Calculated properties

## TaTi2C2N in P3m1
r²SCAN results
phonon-limited basal-plane resistivity at 300 K: 22.66 μΩ·cm
ρ_ph(300 K) along c: 38.06 μΩ·cm
electron-phonon mass enhancement parameter λ: 0.704
electron MFP at 300 K: 4.408 nm

## Hf3Ta2NbC6 in P-3m1, trigonal, on the lattice of Ti3Ta2NbC6
GGA-PBEsol results
phonon-limited basal-plane resistivity at 300 K: 11.63 μΩ·cm
ρ_ph(300 K) along c: 10.48 μΩ·cm
electron-phonon mass enhancement parameter λ: 0.427
electron MFP at 300 K: 9.545 nm

## Zr2CAs in P6_3/mmc, hexagonal, on the lattice of Ti2CAs
r²SCAN results
phonon-limited basal-plane resistivity at 300 K: 32.19 μΩ·cm
ρ_ph(300 K) along c: 22.82 μΩ·cm
electron-phonon mass enhancement parameter λ: 0.620
electron MFP at 300 K: 4.439 nm

## Ti7NbC4 in R3m
GGA-PBEsol results
remark: doubtful
phonon-limited basal-plane resistivity at 300 K: 62.78 μΩ·cm
ρ_ph(300 K) along c: 78.08 μΩ·cm
electron-phonon mass enhancement parameter λ: 0.398
electron MFP at 300 K: 5.973 nm

## ScZrCu4Ga2 in P-6m2, hexagonal
r²SCAN results
phonon-limited basal-plane resistivity at 300 K: 18.95 μΩ·cm
ρ_ph(300 K) along c: 50.36 μΩ·cm
electron-phonon mass enhancement parameter λ: 0.334
electron MFP at 300 K: 7.518 nm

## Mg3Cu2In in P4/mmm, on the lattice of Mg3Pd2In
GGA-PBEsol results
phonon-limited basal-plane resistivity at 300 K: 5.604 μΩ·cm
ρ_ph(300 K) along c: 7.849 μΩ·cm
electron-phonon mass enhancement parameter λ: 0.335
electron MFP at 300 K: 16.25 nm

## YNiAs in P-6m2
GGA-PBEsol results
phonon-limited basal-plane resistivity at 300 K: 26.08 μΩ·cm
ρ_ph(300 K) along c: 25.22 μΩ·cm
electron-phonon mass enhancement parameter λ: 0.325
electron MFP at 300 K: 7.135 nm

## MgZnSi in P-62m, hexagonal
r²SCAN results
phonon-limited basal-plane resistivity at 300 K: 20.71 μΩ·cm
ρ_ph(300 K) along c: 10.34 μΩ·cm
electron-phonon mass enhancement parameter λ: 0.534
electron MFP at 300 K: 8.966 nm

## TaZrVN3 in P3, trigonal, on the lattice of TaNbVN3
GGA-PBEsol results
phonon-limited basal-plane resistivity at 300 K: 38.02 μΩ·cm
ρ_ph(300 K) along c: 34.12 μΩ·cm
electron-phonon mass enhancement parameter λ: 0.351
electron MFP at 300 K: 7.043 nm

## La2Pt in I4/mcm, tetragonal
r²SCAN results
phonon-limited basal-plane resistivity at 300 K: 105.5 μΩ·cm
ρ_ph(300 K) along c: 48.98 μΩ·cm
electron-phonon mass enhancement parameter λ: 0.947
electron MFP at 300 K: 2.389 nm

## La2CuAl7 in P4mm
GGA-PBEsol results
phonon-limited basal-plane resistivity at 300 K: 30.34 μΩ·cm
ρ_ph(300 K) along c: 36.49 μΩ·cm
electron-phonon mass enhancement parameter λ: 0.247
electron MFP at 300 K: 9.730 nm

## NbRh2Al in P4/mmm, tetragonal, on the lattice of MoRh2Al
GGA-PBEsol results
phonon-limited basal-plane resistivity at 300 K: 9.849 μΩ·cm
ρ_ph(300 K) along c: 8.031 μΩ·cm
electron-phonon mass enhancement parameter λ: 0.443
electron MFP at 300 K: 12.33 nm

## bcc tantalum, -1.2% uniaxial strain along [111]
r²SCAN results
phonon-limited basal-plane resistivity at 300 K: 14.37 μΩ·cm
ρ_ph(300 K) along c: 14.29 μΩ·cm
electron-phonon mass enhancement parameter λ: 1.026
electron MFP at 300 K: 3.350 nm
measured: unstrained Ta (Im-3m): resistivity 13.5 μΩ cm (298 K), resistivity 12.45 μΩ cm (293 K), electron–phonon coupling constant 0.69 (tunnelling)

## Hf2Ru in I4/mmm, tetragonal, on the lattice of Ti2Ru
GGA-PBEsol results
phonon-limited basal-plane resistivity at 300 K: 7.459 μΩ·cm
ρ_ph(300 K) along c: 17.81 μΩ·cm
electron-phonon mass enhancement parameter λ: 0.326
electron MFP at 300 K: 9.011 nm

## ZrNiSi in P6_3mc, hexagonal
r²SCAN results
remark: doubtful
phonon-limited basal-plane resistivity at 300 K: 35.79 μΩ·cm
ρ_ph(300 K) along c: 110.8 μΩ·cm
electron-phonon mass enhancement parameter λ: 0.327
electron MFP at 300 K: 31.43 nm

## Hf2SnN in P63/mmc, on the lattice of Ti2SnN
r²SCAN results
phonon-limited basal-plane resistivity at 300 K: 9.008 μΩ·cm
ρ_ph(300 K) along c: 25.58 μΩ·cm
electron-phonon mass enhancement parameter λ: 0.403
electron MFP at 300 K: 9.627 nm

## Sr2Y in R-3m, rhombohedral, on the lattice of Sr2Ca
GGA-PBEsol results
remark: doubtful
phonon-limited basal-plane resistivity at 300 K: 195.2 μΩ·cm
ρ_ph(300 K) along c: 160.8 μΩ·cm
electron-phonon mass enhancement parameter λ: 0.563
electron MFP at 300 K: 1.474 nm

## Y3RuAl3Si2 in P-62m, hexagonal
r²SCAN results
remark: doubtful
phonon-limited basal-plane resistivity at 300 K: 74.13 μΩ·cm
ρ_ph(300 K) along c: 37.45 μΩ·cm
electron-phonon mass enhancement parameter λ: 0.210
electron MFP at 300 K: 7.420 nm

## bcc potassium, +1% biaxial strain in the (001) plane
r²SCAN results
phonon-limited basal-plane resistivity at 300 K: 3.687 μΩ·cm
ρ_ph(300 K) along c: 3.632 μΩ·cm
electron-phonon mass enhancement parameter λ: 0.111
electron MFP at 300 K: 62.86 nm
measured: unstrained K (Im-3m): resistivity 6.15 μΩ cm (DC), resistivity 7.2 μΩ cm (polycrystal, 293 K, handbook value), electron–phonon coupling constant 0.13 (recommended thermodynamic lambda)

## MoP in P-6m2, +1.5% biaxial strain in the (0001) plane, other dimensions held
GGA-PBEsol results
phonon-limited basal-plane resistivity at 300 K: 12.65 μΩ·cm
ρ_ph(300 K) along c: 9.194 μΩ·cm
electron-phonon mass enhancement parameter λ: 0.272
electron MFP at 300 K: 10.25 nm

## MgYLa2O in P4/mmm, tetragonal
r²SCAN results
phonon-limited basal-plane resistivity at 300 K: 50.14 μΩ·cm
ρ_ph(300 K) along c: 48.20 μΩ·cm
electron-phonon mass enhancement parameter λ: 0.638
electron MFP at 300 K: 3.195 nm

## TaW2Ga in P4/mmm, tetragonal, on the lattice of TaV2Ga
r²SCAN results
phonon-limited basal-plane resistivity at 300 K: 29.86 μΩ·cm
ρ_ph(300 K) along c: 13.93 μΩ·cm
electron-phonon mass enhancement parameter λ: 0.451
electron MFP at 300 K: 5.253 nm

## Ag3In in P6_3/mmc, hexagonal, on the lattice of Pd3In
GGA-PBEsol results
phonon-limited basal-plane resistivity at 300 K: 4.108 μΩ·cm
ρ_ph(300 K) along c: 2.928 μΩ·cm
electron-phonon mass enhancement parameter λ: 0.209
electron MFP at 300 K: 26.84 nm

## WNi3Cu2 in P4/mmm, tetragonal, on the lattice of WNi3Zn2
GGA-PBEsol results
phonon-limited basal-plane resistivity at 300 K: 14.62 μΩ·cm
ρ_ph(300 K) along c: 15.28 μΩ·cm
electron-phonon mass enhancement parameter λ: 0.291
electron MFP at 300 K: 7.386 nm

## V2CAl in R-3m, rhombohedral
r²SCAN results
phonon-limited basal-plane resistivity at 300 K: 43.20 μΩ·cm
ρ_ph(300 K) along c: 51.01 μΩ·cm
electron-phonon mass enhancement parameter λ: 0.690
electron MFP at 300 K: 2.618 nm
measured: V2CAl (211 MAX phase, P63/mmc): resistivity 25 μΩ cm (300 K); V2CAl (P63/mmc): resistivity 26 μΩ cm (295 K)

## hcp Sc in P63/mmc
GGA-PBEsol results
phonon-limited basal-plane resistivity at 300 K: 61.81 μΩ·cm
ρ_ph(300 K) along c: 23.59 μΩ·cm
electron-phonon mass enhancement parameter λ: 0.493
electron MFP at 300 K: 2.344 nm
measured: resistivity 70.9 μΩ cm (in the basal plane, 295 K, handbook value), resistivity 28.69 μΩ cm (hcp (α), single crystal, along c, 298 K)

## ScRu6P4 in P-6m2, hexagonal
r²SCAN results
phonon-limited basal-plane resistivity at 300 K: 95.97 μΩ·cm
ρ_ph(300 K) along c: 23.96 μΩ·cm
electron-phonon mass enhancement parameter λ: 0.523
electron MFP at 300 K: 4.851 nm

## La2AgIn3 in P3m1, trigonal
GGA-PBEsol results
remark: doubtful
phonon-limited basal-plane resistivity at 300 K: 34.23 μΩ·cm
ρ_ph(300 K) along c: 111.9 μΩ·cm
electron-phonon mass enhancement parameter λ: 0.086
electron MFP at 300 K: 20.63 nm

## Nb4InC2O in P-6m2, hexagonal
r²SCAN results
phonon-limited basal-plane resistivity at 300 K: 33.13 μΩ·cm
ρ_ph(300 K) along c: 213.7 μΩ·cm
electron-phonon mass enhancement parameter λ: 0.846
electron MFP at 300 K: 3.058 nm

## Ir2PdSi2 in P4/mbm, tetragonal, on the lattice of Co2PdSi2
r²SCAN results
phonon-limited basal-plane resistivity at 300 K: 11.15 μΩ·cm
ρ_ph(300 K) along c: 7.663 μΩ·cm
electron-phonon mass enhancement parameter λ: 0.262
electron MFP at 300 K: 13.86 nm

## TiRhCuSi2 in I-4m2, tetragonal, on the lattice of ZrRhCuSi2
r²SCAN results
phonon-limited basal-plane resistivity at 300 K: 54.01 μΩ·cm
ρ_ph(300 K) along c: 44.94 μΩ·cm
electron-phonon mass enhancement parameter λ: 0.554
electron MFP at 300 K: 3.188 nm

## TaMo3N4 in P-3m1, trigonal
r²SCAN results
remark: doubtful
phonon-limited basal-plane resistivity at 300 K: 14.56 μΩ·cm
ρ_ph(300 K) along c: 73.42 μΩ·cm
electron-phonon mass enhancement parameter λ: 0.807
electron MFP at 300 K: 4.967 nm